First-principles data

Task: estimate the r2SCAN+U+rVV10 result for calcium manganese oxide (CaMn2O4) (No. 88).
Answer: volume 11.5 Å³/atom
Experiment gives CaMn2O4 (Pbcm) a volume of 10.89 Å³/atom (293 K, diffraction).

Task: estimate the DFT-r2SCAN result for intermetallic FeBe (No. 123).
Answer: formation energy -0.10 eV/atom

Task: estimate the DFT-r2SCAN result for lanthanum scandium molybdenum oxide (La2ScMoO6) (No. 14).
Answer: calculated band gap 1.57 eV

Task: estimate the DFT-r2SCAN result for magnesium titanium sulfide (MgTiS2) (No. 166).
Answer: net magnetic moment 0.00 μB/atom

Task: estimate the DFT-HSE06 result for ordered InI0.5Br0.5 (No. 38).
Answer: calculated band gap 1.25 eV

Q: What does DFT-PBE give for tungsten nickel phosphide (WNiP) (No. 189)?
A: The calculated band gap is 0.00 eV.

Task: estimate the DFT-HSE06 result for LuHCl2 (P63/mmc).
Answer: net magnetic moment 0.00 μB/atom

Task: estimate the DFT-r2SCAN result for IrAu3Zn4 (R3).
Answer: volume 15.4 Å³/atom

Q: What does DFT-r2SCAN give for D019 Fe3Ge (P63/mmc)?
A: The largest atomic moment is 2.67 μB, the magnetisation is 1.81 T, the size of the spin polarisation at Fermi level is 25 % and the lead of parallel spins over the best other order is 66 meV per magnetic atom.
As measured, it has an ordered moment of 2 μB (hexagonal kagome, Mn3Sn type, for Fe) and a saturation moment per atom of 1.637 μB (hexagonal DO19, 5 K, VSM magnetometry).

Task: estimate the mBJ result for strontium gallium tantalum oxide (Sr2GaTaO6) (No. 87).
Answer: calculated excess of the least direct gap over the band gap in mBJ 0.00 eV

Task: estimate the DFT-r2SCAN result for Os3Ge4As3 (No. 107).
Answer: density 10.96 g/cm³, energy above competing phases 70 meV/atom, cohesive energy 4.93 eV/atom and states at Fermi level 0.01 per eV per atom

Q: What does DFT-r2SCAN give for intermetallic EuNi4Cu (No. 191)?
A: The calculated band gap is 0.00 eV.

Task: estimate the a fit to the RPA's screening (on r2SCAN's bands) result for Cs3BiCl6 (P21/c).
Answer: inverse range of the screening 1.18 Å⁻¹

Q: What does r2SCAN+rVV10 give for LaYH4Cl2 (Pm)?
A: The calculated least direct gap is 3.46 eV.

Q: What does DFT-r2SCAN give for sodium vanadium oxide (NaVO3) (No. 148)?
A: The formation energy is -2.45 eV/atom.
Experiment gives NaVO3 (C2/c) a formation enthalpy of -1148 kJ/mol (298 K, Barin's thermochemical tables).

Task: estimate the G₀W₀@r2SCAN result for silver aluminum sulfide (AgAl3S5) (No. 1).
Answer: calculated excess of the least direct gap over the band gap by G0W0, before the exciton 0.28 eV